DFT results

At the SevenNet-0 (machine-learned potential) level, In₂GaAlS₆ (P-6m2, no. 187) shows an arithmetic mean of the Voigt and Reuss shear moduli of 19.61 GPa, an isotropic Young's modulus in the Voigt–Reuss–Hill (VRH) scheme of 53.90 GPa, an elastic constant C11 of 92.54 GPa, an elastic constant C12 of 71.64 GPa, an elastic constant C13 of 52.11 GPa and an elastic constant C33 of 108.0 GPa.
At the DFT (r2SCAN) level, a two-dimensional structure of GeAsSe (remark: without LO-TO splitting) shows an ω_max(Γ) of 329 1/cm.
According to PET-OMAD-S+D3(BJ) (machine-learned potential), beta-Sn₃N₄ (P6₃/m, no. 176) (remark: without LO-TO splitting) has an ω_max(Γ) of 772 1/cm.
According to DFT (PBEsol), Ta₂NbCN₂ (P3m1, no. 156) has a DOS near E_F (about ±0.2 eV) of 0.400 states/eV per atom, a Drude plasma energy ħω_p averaged over directions of 3.966 eV, a Drude plasma frequency for light polarized in the basal plane of 4.746 eV, an intraband plasma energy for polarisation parallel to the c axis of 1.468 eV, a product of resistivity and electron mean free path, averaged over directions of 13.70 10⁻¹⁶ Ω m² and a product of resistivity and electron mean free path in the ab plane of 9.644 10⁻¹⁶ Ω m².
According to MACE-MPA-0 (machine-learned potential), AlN ((0001)-plane biaxial strain: -0.5%) (remark: without LO-TO splitting) has an ω_max(Γ) of 727 1/cm. In the lab, AlN (F-43m) shows a highest zone-centre phonon of 646 cm⁻¹ (film, infrared spectroscopic ellipsometry).
According to MACE-MPA-0 (machine-learned potential), WPtS₂Se₂ (Imm2, no. 44) has an E_f of -0.37 eV per atom.
At the DFT-LDA level, Cd₂Bi₂Te₅ (P-3m1, no. 164) shows an elastic constant C44 of 7.97 GPa and a Voigt-Reuss-Hill Poisson ratio ν_VRH of 0.339.
According to DFT (PBE), NdFeSi (P4/nmm, no. 129) ((001)-plane biaxial strain: -3%) has a DOS near E_F (about ±0.2 eV) of 1.861 states/eV per atom, a spin polarization near E_F of 55.81 %, a maximum spin magnetic moment on a single atom of 3.057 μ_B, an energy difference ΔE with respect to the unstrained lattice of 21.86 meV atom⁻¹ and a half-trace of the in-plane stress tensor (compression negative) of -5.637 GPa.
At the DFT (PBEsol) level, cubic perovskite BaMoO₃ (Pm-3m, no. 221) shows a volume of 12.9 Å3/atom.
At the SevenNet-l3i5 (machine-learned potential) level, Pb2FeTaO6 (Fm-3m) (+3% uniaxial strain along [111]) (remark: not the ground state) shows an energy difference ΔE with respect to the unstrained lattice of 7.166 meV atom⁻¹ and a uniaxial stress σ (positive in tension) of 5.802 GPa.
According to DFT (PBEsol), Mn₂PtNi₅ (P4/mmm, no. 123) (-3% strain applied along the [100] axis) has a cell parameter along the c axis of 7.194 Å, a calculated density of 10.91 g/cm3, an average nearest-neighbor distance of 2.469 Å, a minimum first-shell coordination distance d_min of Pt of 2.517 Å, a d_max from Pt to its first coordination shell of 2.602 Å and an average transverse strain of 1.177 %.
According to DFT (PBEsol), CsTlF₃ (Fm-3m, no. 225) ((110) plane strained biaxially by +1.6%, remaining dimensions unchanged) has a calculated direct gap E_g,dir of 2.278 eV.
At the PET-OMAD-S (machine-learned potential) level, SnPtS₂Te₂ (P2/m, no. 10) shows a volume of 23.6 Å3/atom.
At the DFT (PBE) level, InAlO₃ (R3m, no. 160) shows an arithmetic mean of the Voigt and Reuss shear moduli of 86.05 GPa, an isotropic Young's modulus in the Voigt–Reuss–Hill (VRH) scheme of 223.1 GPa, an elastic constant C11 of 285.5 GPa, an elastic constant C12 of 141.2 GPa and an elastic constant C13 of 121.4 GPa.
At the MACE-MPA-0 (machine-learned potential) level, GaGeSiO₆ (P2, no. 3) ((010)-plane biaxial strain: +0.75%) shows a volume of 16.7 Å3/atom.
According to PBE+U, Na2YV5O15 (Cmmm) has a unit-cell edge length a of 9.865 Å, a b-axis length of 14.51 Å and a cell parameter along the c axis of 3.756 Å.
At the DFT (PBEsol) level, ScIn₂GaO₆ (R3, no. 146) ((10-10)-plane biaxial strain: -1.5%) shows a cell parameter along the c axis of 13.96 Å, a calculated density of 6.350 g/cm3, an average nearest-neighbor distance of 2.028 Å, a minimum first-shell coordination distance d_min of Ga of 1.946 Å, a d_max from Ga to its first coordination shell of 2.098 Å and a perpendicular strain ε_⊥ along the (10-10) normal of 1.466 %.
According to PW91, AlBNP (P3m1, no. 156) ((0001)-plane biaxial strain: +2%) has a calculated bandgap energy of 1.23 eV.
According to EAM (force field), Ti₂CoCu (P4/mmm, no. 123) has an elastic constant C44 of 87.71 GPa.
At the rVV10 level, Sn₂Cd₆Se₅Te₃ (Pm, no. 6) shows a DOS near E_F (about ±0.4 eV) of 0.139 states/eV per atom.
At the PBE+D3(BJ) level, Cd2SnZnO4 (Pmm2) (-1.5% uniaxial strain along [001], other dimensions held) shows an average nearest-neighbor distance of 2.062 Å, a minimum first-shell coordination distance d_min of Cd of 2.152 Å and a d_max from Cd to its first coordination shell of 2.233 Å.
According to DFT (PBE), Cu₃PdN (Pm-3m, no. 221) ((110) plane strained biaxially by +3%, remaining dimensions unchanged) has an average nearest-neighbor distance of 2.135 Å, a minimum first-shell coordination distance d_min of N of 1.974 Å and a d_max from N to its first coordination shell of 2.003 Å.
According to DFT (PBE), CaMn₄Pd (Cmc2₁, no. 36) has a maximum spin magnetic moment on a single atom of 3.600 μ_B.
At the DFT (PBEsol) level, cubic BaTiO3 (Pm-3m) shows a calculated density of 6.132 g/cm3, an average nearest-neighbor distance of 2.156 Å, a unit-cell edge length a of 3.982 Å and an average Ba-site bond length (12 nearest neighbors) of 2.816 Å. In the lab, BaTiO3 (Pm-3m) shows a density of 6.02 g/cm³ (cubic) and a = 4 Å (cubic perovskite, approximate).